| Formula | Symmetry | Case | Functional | Result | experiment |
|---|---|---|---|---|---|
| HfCoNi | I4mm | partner: Ru(0001), face: (1 1 0) | r²SCAN | work of adhesion W_ad on Ru(0001) (r2SCAN) 4.40 J/m2; wetting ratio with the ruthenium (0001) surface calculated using the r²SCAN meta-GGA 0.78; r2SCAN interface energy with Ru(0001) 0.35 J/m2 | - |
| MgBaGeO4 | No. 82 | - | r2SCAN, of the electrons alone | optical index n 1.707; optical birefringence 0.005 | - |
| K6CrMoO7F4 | P3m1 | - | r²SCAN | volume 18 Å^3/atom | - |
| LaMnSiF | R-3m | - | r²SCAN | density ρ 5.00 g/cm³; signed distance to the hull of all other phases (positive above) 171 meV atom⁻¹; E_coh 4.92 eV atom⁻¹; density of states at the Fermi level 0.28 per eV per atom | - |
| Fe2Ba2O5 | No. 123 | - | r²SCAN | density ρ 6.06 g/cm³; E_coh 5.37 eV atom⁻¹ | - |
| BaAl(BO3)F2 | P-62c | - | HSE | calculated direct band gap 8.40 eV | optical gap 7.52 eV (UV absorption edge) |
| Zn2Y4As2O5 | No. 166 | - | r²SCAN | volume 16 Å^3/atom | - |
| Mn6CrO7 | I-4m2 | - | r²SCAN | density ρ 4.63 g/cm³; signed distance to the hull of all other phases (positive above) 99 meV atom⁻¹; E_coh 4.91 eV atom⁻¹; density of states at the Fermi level 0.12 per eV per atom | - |